DFT results

| Formula | Symmetry | Case | measured | Method | Remark | Result |
|---|---|---|---|---|---|---|
| Au3CuAg4As4 | I-42m, No. 121 | - | - | r2SCAN meta-GGA | - | V/N 19 A^3/atom |
| PtZnScMg | P4mm, No. 99 | - | - | rSCAN | - | electronic density of states near the Fermi level (within about 0.2 eV) 0.490 states/eV per atom |
| ruthenium dioxide | P42/mnm, No. 136 | uniaxially strained by +1% along [100] | unstrained RuO2 (P42/mnm): volume 10.45 Å³/atom (diffraction) | AM05 | - | V/N 10 A^3/atom |
| PdKNaH2 | I4mm, No. 107 | - | - | HSE06 hybrid DFT | doubtful: it includes the strain energy of another functional's geometry | formation energy per atom -0.3 eV atom⁻¹ |
| Zn3MgGe4As8 | P1, No. 1 | - | - | PET-OMat-S (machine-learned potential) | without LO-TO splitting | top zone-centre optical mode 302 cm^-1 |
| LuLaMgSiO6 | R3, No. 146 | - | - | GGA-PBEsol | doubtful | harmonic average of the effective mass of holes over crystal directions 1.735 m₀ |
| Mn2CoSi | F-43m | on the lattice of Mn2RuSi | - | PET-OMat-S (machine-learned potential) | without LO-TO splitting | top zone-centre optical mode 278 cm^-1 |
| InCsBr3 | Fm-3m, No. 225 | - | - | AM05 | - | calculated VBM–CBM gap 0.6 eV |
| GaIn3Te2Se2 | Cm, No. 8 | - | - | HSE06+D3(BJ) | - | bulk modulus K 29 GPa |
| Al2Ga4Sb3P3 | P3m1, No. 156 | - | - | HISS | - | calculated minimum direct band gap 0.527 eV; harmonic average of the effective mass of holes over crystal directions 0.228 m₀ |
| Al2Au2SSe3 | C2, No. 5 | - | - | PET-OMAD-S (machine-learned potential) | - | formation energy per atom -0.5 eV atom⁻¹ |
| Cu2RhMg3 | P4/mmm, No. 123 | - | - | PET-OMAD-S (machine-learned potential) | - | V/N 15 A^3/atom |
| LaSeCl | F-43m | - | - | DD-r2SCANH | - | k (589 nm) 0.000 |
| Cu2TlKBr2Cl2 | C2, No. 5 | - | - | GGA-PBEsol | - | CBM effective mass 2.85 m₀ |
| Al3CuRhPt | Pmm2, No. 25 | - | - | r2SCAN+SOC | - | V/N 16 A^3/atom |
| Zn2CuHf3 | P4/mmm, No. 123 | - | - | r2SCAN+rVV10 | - | V/N 17 A^3/atom |
| Au3AgCsRbP2 | Cm, No. 8 | - | - | TM | - | harmonic average of the effective mass of holes over crystal directions 0.320 m₀; alloy formation enthalpy from the I-4m2 parent compounds RbCsAu4P2 and RbCsAg4P2 -4.318 meV atom⁻¹ |
| InAlSi2O7 | C2, No. 5 | - | - | r2SCAN meta-GGA | - | mean distance between the indium site and the 6 closest atoms 2.218 Å |
| Zn2Hg3Te5 | I-4m2, No. 119 | uniaxially strained by +1.2% along [001] | - | Stillinger-Weber (force field) | - | lowest zone-centre optic mode frequency (negative when imaginary) 30.18 cm^-1 |
| Pb3Mg2S5 | R-3m, No. 166 | uniaxially strained by -1% along [1-100] | - | GGA-PBEsol | - | V/N 22 A^3/atom |
| Sn8Ru3Co | P422, No. 89 | - | - | HSE06 hybrid DFT | - | V/N 19 A^3/atom |
| CdGa2Te4 | P-42m | - | CdGa2Te4 (I-4): refractive index 3 (spectroscopic ellipsometry) | GGA-PBEsol | doubtful | mean clamped-ion dielectric constant 10.82; mean long-wavelength refractive index 3.289 |
| AlB4N5 | I-4 | - | - | rev-vdW-DF2 | - | harmonic average of the effective mass of holes over crystal directions 0.605 m₀ |
| Cu2LiCsBr4 | I222, No. 23 | uniaxially strained by +1% along [100] | - | vdW-DF3-opt1 | - | elastic strain energy 0.093 meV atom⁻¹; applied uniaxial stress (σ > 0 for tension) 0.158 GPa |